First-principles data

[DFT (PBEsol)] tetragonal HfSiS4 in No. 141: calculated band gap E_g = 1.57 eV
[PET-OMat-S (machine-learned potential)] tetragonal MoO2 (remark: without LO-TO splitting): highest-frequency Γ mode without LO–TO splitting = 656 1/cm; vs lab value: MoO2 (monoclinic, P21/c): highest zone-centre phonon = 740 cm⁻¹ (film, Raman spectroscopy)